Within MACE-MPA-0 (machine-learned potential), CrAl in P4/nmm is found to have a bulk modulus B_0 of 137 GPa.
TeO2Br2 in P4/mmm was studied in LAK, where its calculated bandgap energy equals 0.00 eV.
CdTiN2 in I-42d was studied in DFT-HSE06 (remark: doubtful: it includes the strain energy of another functional's geometry), where its E_form equals -0.78 eV atom⁻¹.
Within GFN1-xTB (tight binding), ZrNb3Se8 in R-3m (under biaxial strain of +2.4% in the (0001) plane) (remark: doubtful: it relaxed to a cell whose proportions differ from the given one's by over 8%) is found to have a mean density of states in a window of roughly ±0.4 eV centred on E_F of 1.165 states/eV per atom, a ΔE vs. the undeformed cell of 5.706 meV per atom and a half-trace of the in-plane stress tensor (compression negative) of 1.549 GPa.
LiP3O8 in C2/m was studied in DFT-PBEsol, where its hole effective mass m_h* harmonically averaged over directions equals 1.797 m_e and its median ħω of optical transitions equals 12.28 eV.
Within SCAN, scandium orthoaluminate in R-3 (remark: doubtful: it includes the strain energy of another functional's geometry) is found to have an E_form of -3.59 eV atom⁻¹.
Experimentally, AgSbS2 (C2/c) has a volume of 23.17 Å³/atom (diffraction). Within DFT (LDA), silver antimony disulfide in I41/amd is found to have a volume of 19.9 A^3/atom.
Ga4SSe3Te2 in R3m was studied in rev-vdW-DF2, where its calculated bandgap energy equals 0.00 eV.
Within TASK, K2Au2HfTe4 in C222 is found to have a hole effective mass m_h* harmonically averaged over directions of 0.629 m_e and a median ħω of optical transitions of 4.520 eV.
Within r2SCAN+rVV10, AlBNP in C2/m (under an applied pressure of 5 GPa) is found to have an electron effective mass m* of 0.52 m_e.
Within DFT-r2SCAN, TiRuRhTl in F-43m is found to have a mean density of states in a window of roughly ±0.2 eV centred on E_F of 0.178 states/eV per atom, an average v_F of 3.405 10⁵ m/s, a G_Hill of 76.40 GPa, a VRH Young's modulus of 203.3 GPa, a second-order elastic constant C11 of 286.7 GPa and a second-order elastic constant C12 of 157.0 GPa.
Within DFT-PBEsol, TiSiC2 in R3m (R3m order with 38% unlike pairs) is found to have an E_form of -0.11 eV atom⁻¹.
Within DFT-r2SCAN, In5PBi2Sb2 in I-4m2 is found to have an E_form of -0.16 eV atom⁻¹.
ZrW2NbC4 in C2/m (under biaxial strain of +2.4% in the (001) plane) was studied in DFT-r2SCAN, where its mean density of states in a window of roughly ±0.2 eV centred on E_F equals 0.283 states/eV per atom and its half-trace of the in-plane stress tensor (compression negative) equals 15.19 GPa.
ordered Hg0.4Zn0.6S0.4Te0.6 in R3m was studied in DFT-PBEsol, where its volume equals 26.9 A^3/atom.
CsFeF6 in R-3 was studied in WC, where its largest on-site spin moment equals 2.344 μ_B.
Al7PSb6 in I-4m2 was studied in PET-OMat-S (machine-learned potential), where its second-order elastic constant C44 equals 37.73 GPa, its Voigt-Reuss-Hill Poisson ratio ν_VRH equals 0.265, its hardness (Vickers, empirical estimate) equals 4.371 GPa, its polycrystalline longitudinal elastic wave velocity v_l equals 4.800 km/s, its v_t (polycrystal) equals 2.714 km/s and its Debye characteristic temperature from elastic data equals 293.6 K.
Within DFT-HSE06, Al7P5As2 in R3m is found to have a calculated minimum direct band gap of 2.991 eV.
Co2Pt3Cu2 in R3m was studied in DFT-PBEsol (remark: doubtful), where its E_form equals 0.03 eV atom⁻¹.
ordered Ga0.75Al0.25P0.25Sb0.75 in R3m (under biaxial strain of +1% in the (0001) plane) was studied in MN12-SX, where its calculated bandgap energy equals 0.00 eV.
Within SevenNet-0 (machine-learned potential), La2MnFe3As4 in P-4m2 (remark: not the ground state; without LO-TO splitting) is found to have a highest-frequency Γ mode without LO–TO splitting of 256 cm-1.
LuHfNO2 in Imma was studied in DFT-r2SCAN, where its electron effective mass m* equals 0.43 m_e.
Within DFT-HSE06, C10H14O4Pt in P-1 (under biaxial strain of -1% in the (001) plane) is found to have an electron effective mass m* of 2.37 m_e.
BaPO3 in Fm-3m was studied in MACE-MPA-0 (machine-learned potential), where its E_form equals -1.96 eV atom⁻¹.
Zr5Zn2Al in I4/mmm was studied in DFT-HSE06, where its bulk modulus B_0 equals 101 GPa.
Within PBEsol+SOC, BaNi4O8 in R-3m is found to have a mean density of states in a window of roughly ±0.4 eV centred on E_F of 0.606 states/eV per atom, a largest on-site spin moment of 1.068 μ_B and a maximum absolute site-resolved orbital moment m_orb of 0.081 μ_B.
Measurements on FeB (Pnma) find a saturation moment per atom of 0.56 μB (FeB type, bulk magnetic measurements). Within PBEsol+SOC, beta-FeB in Pnma is found to have a magnetic moment per atom of 0.56 μB/atom.
Within DFT-r2SCAN, SrCa4MgO6 in C2/m is found to have an E_form of -3.08 eV atom⁻¹.
KVSe2 in P63/mmc was studied in PBEsol+DMFT, where its max. long-lived d moment (PM state) equals 0.392 μ_B and its maximum instantaneous local moment of a d shell equals 2.011 μ_B.
Within SevenNet-0 (machine-learned potential), BaAs3 in P21/c is found to have a volume of 28.4 A^3/atom.
Within rVV10, C2H4N4 in P21/c (under an applied pressure of 0.5 GPa) is found to have a hole effective mass m_h* harmonically averaged over directions of 5.337 m_e.
As measured, unstrained In0.75Ga0.25As (alloy, F-43m) has a band gap of 0.57 eV (12 K, band-to-band photoluminescence peak). famatinite-type In0.75Ga0.25As in I-42m ([001] axis strained uniaxially by +3%) was studied in CAM-B3LYP, where its calculated minimum direct band gap equals 2.401 eV.